First-principles data

## LuPO4 (#125)
WC results
formation energy per atom: -2.9 eV per atom
lab value: LuPO4 (I41/amd): formation enthalpy = -1956 kJ/mol (powder, 298.15 K, oxide-melt solution calorimetry)

## InAlHf6P2 (#38)
hybrid DFT (HSE06) results
formation energy per atom: -0.7 eV per atom

## Ba3SrAu4Sn2 (C2)
SCAN+rVV10 results
remark: doubtful: it includes the strain energy of another functional's geometry
formation energy per atom: -0.9 eV per atom

## AuCu5Pt4Ba2 (#65)
DFT (r2SCAN) results
formation energy per atom: -0.4 eV per atom